* hauerite (MnS2) in Pa-3: HSEsol atomic volume 18.3 Å³/atom; vs expt.: volume = 18.76 Å³/atom (diffraction)
* hexagonal PtPb in #194: SCAN atomic volume 21.9 Å³/atom; vs expt.: volume = 21.49 Å³/atom (diffraction)
* zircon-type YPO4: revPBE+D3 atomic volume 12.0 Å³/atom; vs expt.: volume = 11.87 Å³/atom (diffraction)
* tetragonal LiYF4 in #88: HSE06 atomic volume 12.0 Å³/atom; vs expt.: volume = 11.93 Å³/atom (diffraction)
* berthierite (FeSb2S4) in #62: optB86b-vdW atomic volume 19.6 Å³/atom; vs expt.: volume = 21.65 Å³/atom (diffraction)
* cubic Au2HfAl in #225: RPBE atomic volume 18.5 Å³/atom
* L21 Ni2HfGa: r2SCAN atomic volume 13.7 Å³/atom; vs expt.: volume = 13.81 Å³/atom (diffraction)
* wolframite-type MgMoO4 in P2/c: r2SCAN atomic volume 10.9 Å³/atom; vs expt.: MgMoO4 (C2/m): volume = 13.23 Å³/atom (293 K, diffraction)
* fluorite CdF2 in Fm-3m: HSE06 atomic volume 13.2 Å³/atom; vs expt.: volume = 13.03 Å³/atom (diffraction)
* monoclinic K3YF6: revPBE+D3 atomic volume 19.5 Å³/atom
* beta-SeCl4: vdW-DF2 atomic volume 28.8 Å³/atom; vs expt.: volume = 27.18 Å³/atom (diffraction)
* γ'-MoC: MS2 atomic volume 10.3 Å³/atom
* C15 GdIr2: LDA atomic volume 17.3 Å³/atom; vs expt.: volume = 17.93 Å³/atom (diffraction)
* LiGdF4 in I41/a: revPBE atomic volume 13.3 Å³/atom
* farringtonite Mg3(PO4)2 in #14: PBE+D3 atomic volume 12.3 Å³/atom; vs expt.: volume = 12.18 Å³/atom (diffraction)
* 3R-CuInO2: revPBE atomic volume 14.6 Å³/atom; vs expt.: volume = 13.60 Å³/atom (diffraction)